Simulation summary

[r²SCAN] BaLaTaO₅ (P2₁2₁2₁, no. 19), spin-unpolarized: atomic volume = 15.2 Å^3/atom
[r²SCAN] Ga (Cmcm), no spin: atomic volume = 20.0 Å^3/atom; vs lab value: Ga (Cmce): volume = 19.59 Å³/atom (diffraction)
[r2SCAN+U] Ru₂VO₆ (Pc, no. 7): atomic volume = 10.2 Å^3/atom
[HSE06] zircon-type tantalum borate: atomic volume = 8.8 Å^3/atom; vs lab value: volume = 8.82 Å³/atom (diffraction)
[r²SCAN] Li₃IrH₆ (P3̄1m, no. 162): atomic volume = 10.3 Å^3/atom
[r²SCAN] Y2Co3Zn14 (R-3m): atomic volume = 14.9 Å^3/atom
[r²SCAN] MnNb₄Te₄ (P4/m, no. 83): atomic volume = 31.4 Å^3/atom
[r²SCAN] Sr₂MgAlN₃ (P1̄, no. 2): atomic volume = 15.1 Å^3/atom